DFT results

NaAsS<sub>2</sub> (space group C2/c); AM05; theoretical smallest direct gap 1.260 eV; vs lab value: NaAsS2 (P21/c): band gap 2.23 eV
ScAs<sub>3</sub>Se<sub>6</sub> (space group R3m); r2SCAN+rVV10; theoretical smallest direct gap 0.855 eV